| Formula | Space group | System | Theory | Remark | Result | measured |
|---|---|---|---|---|---|---|
| MgCs$_{2}$SiTeSe$_{3}$ | Cm | - | hybrid DFT (HSE06) | - | onset of strong absorption (10 per μm) 3.917 eV; reflectance at 589 nm 16.50 %; refractive index at 589 nm 2.368; extinction coefficient at 589 nm 0.000; refractive index at 193 nm 2.510; extinction coefficient at 193 nm 1.735 | - |
| hexagonal InN | - | under biaxial strain of +2.25% in the (0001) plane | PET-OMat-S (machine-learned potential) | - | volume 16.5 Å³ per atom | unstrained InN (P63mc): volume = 15.39 Å³/atom (diffraction) |
| HfCoNiSi$_{3}$ | R3m | under biaxial strain of +0.5% in the (0001) plane | r2SCAN-L | - | density of states within about 0.2 eV of the Fermi level 0.335 states/eV per atom | - |
| Ba3CaSi2O9 | P-3m1 | - | DFT (r2SCAN) | - | volume 12.8 Å³ per atom | - |
| NbFe4Co | F-43m | - | hybrid DFT (HSE06) | doubtful | volume 13.6 Å³ per atom | - |
| TaNbWMo | F-43m | - | SevenNet-l3i5 (machine-learned potential) | - | volume 17.1 Å³ per atom | - |
| HfTe | P63/mmc | - | PET-OMat-S (machine-learned potential) | - | volume 23.4 Å³ per atom | - |
| ordered Pb$_{2}$SnS$_{1.5}$Se$_{1.5}$ | Cm | -1.5% (100) biaxial strain, out-of-plane dimension fixed | hybrid DFT (HSE06) | - | mean distance to the nearest neighbour 2.847 Å; shortest distance from Se to its first shell of neighbours 2.794 Å; longest distance from Se to its first shell of neighbours 3.189 Å | - |
| La2FeO4 | Fmmm | - | PBEsol+DMFT | - | largest lasting moment of a d shell in the paramagnet 3.672 μB; largest instantaneous moment of a d shell 3.725 μB | - |
| TiWRu$_{3}$Co$_{3}$ | P-4m2 | under biaxial strain of +2% in the (100) plane | MACE-MPA-0 (machine-learned potential) | - | volume 13.3 Å³ per atom | - |
| AuBiTe | C2/c | under biaxial strain of +1.6% in the (001) plane | PET-MAD-S 1.6+D3(BJ) (machine-learned potential) | doubtful: it relaxed to a cell whose proportions differ from the given one's by over 8% | energy relative to the unstrained cell 3.221 meV/atom; mean in-plane stress, positive in tension 1.114 GPa | - |
| HfMo$_{2}$Sn | P2$_{1}$/m | - | PBEsol+DMFT | - | largest lasting moment of a d shell in the paramagnet 0.099 μB; largest instantaneous moment of a d shell 1.750 μB; mass enhancement of the quasiparticles 1.076 | - |
| Sc2TiO | P63/mmc | +2% biaxial strain in the (0001) plane, other dimensions held | rev-vdW-DF2+U | - | density of states within about 0.2 eV of the Fermi level 0.812 states/eV per atom | - |
| Co$_{2}$Pd$_{3}$Ni$_{4}$ | C2/m | - | PET-OMat-S (machine-learned potential) | - | bulk modulus 178 GPa | - |
| VWCN | P3m1 | +1.6% uniaxial strain along [1-100] | DFT (r2SCAN) | - | lattice constant a 2.983 Å; lattice constant c 10.22 Å; density 11.09 g/cm³; mean distance to the nearest neighbour 2.088 Å; shortest distance from V to its first shell of neighbours 2.016 Å; longest distance from V to its first shell of neighbours 2.205 Å | - |
| Ba$_{3}$ZnSe$_{4}$ | R-3c | under uniaxial strain of +1.6% in the [0001] direction | hybrid DFT (HSE06) | - | calculated smallest direct gap 2.764 eV; median energy of the optical transitions 6.500 eV | - |
| rock-salt ScP | - | - | GAM | - | volume 18.5 Å³ per atom | volume = 18.74 Å³/atom (diffraction) |
| Co$_{6}$Al | R-3 | under 3 GPa pressure | DFT (r2SCAN) | - | lattice constant a 10.46 Å; lattice constant c 2.463 Å; density 8.126 g/cm³; mean distance to the nearest neighbour 2.411 Å; shortest distance from Co to its first shell of neighbours 2.403 Å; longest distance from Co to its first shell of neighbours 2.876 Å | - |
| Na$_{2}$ScBiSe$_{2}$S$_{2}$ | P2/m | under biaxial strain of +1% in the (001) plane | DFT (r2SCAN) | - | hole mass (harmonic mean over directions) 0.440 m_e; median energy of the optical transitions 4.543 eV; energy relative to the unstrained cell 1.618 meV/atom; mean in-plane stress, positive in tension 1.086 GPa | - |
| YCo$_{2}$Sb$_{2}$ | I4/mmm | - | DFT (LDA) | - | elastic constant C13 101.2 GPa; elastic constant C33 186.9 GPa; elastic constant C44 44.96 GPa; largest spin moment on one atom 0.643 μB; magnetocrystalline anisotropy (positive for an easy axis) 0.058 meV/atom; magnetocrystalline anisotropy per volume (positive for an easy axis) 0.515 MJ/m³ | - |
| CrPtPd6 | P4/mmm | - | hybrid DFT (HSE06) | - | net magnetic moment 0.28 μB per atom | - |
| TlGaF$_{6}$ | R-3 | under biaxial strain of -1.5% in the (0001) plane | QSGW | - | calculated smallest direct gap 8.281 eV | - |
| CrPt$_{5}$P | P4/mmm | ferromagnetic (001) planes stacked antiferromagnetically | DFT-PBEsol | - | volume 14.8 Å³ per atom | - |
| InGa$_{5}$P$_{2}$As$_{4}$ | Pm | under biaxial strain of +2.4% in the (001) plane | PET-OMAD-S (machine-learned potential) | - | energy relative to the unstrained cell 11.37 meV/atom; mean in-plane stress, positive in tension 3.192 GPa | - |